tetragonal BaRu2SiP [I4mm] by r2SCAN-L -> volume 20.3 Å3/atom
vacancy-ordered double perovskite cesium tellurium bromide, +0.75% uniaxial strain along [001] by hybrid DFT (HSE06) -> volume 39.2 Å3/atom [lab value: unstrained Cs2TeBr6 (Fm-3m): volume = 35.71 Å³/atom (diffraction)]
wolframite-type InVO4 [P2/c], +2.4% biaxial strain in the (001) plane, other dimensions held by HLE17 (remark: doubtful) -> electron effective mass m* 2.40 m_e
Hf2PdNi3Al2 [P3m1], -0.5% uniaxial strain along [11-20] by DFT (r2SCAN) -> a 4.098 Å, lattice parameter c 8.167 Å, density ρ 9.728 g cm⁻³, average nearest-neighbor distance 2.499 Å, minimum first-shell distance around Al 2.433 Å, distance from Al to its farthest first-shell neighbor 2.524 Å
cubic CaGeBr6 [Fm-3m] by DFT (r2SCAN) (remark: doubtful: the gap is so narrow that the bands may be inverted) -> directionally averaged hole effective mass (harmonic mean) 1.351 m_e
monoclinic ordered Sn0.25Ge0.75O2 [C2/m], +1% uniaxial strain along [100] by HSE06@PBE -> computed Eg 3.11 eV
tetragonal ordered MgSe0.5S0.5 [P-4m2], -1% uniaxial strain along [100] by PBEsol+D3(BJ) -> electron effective mass m* 0.24 m_e
monoclinic HfNbO4 [Pc] by SevenNet-0 (machine-learned potential) -> incompressibility 181 GPa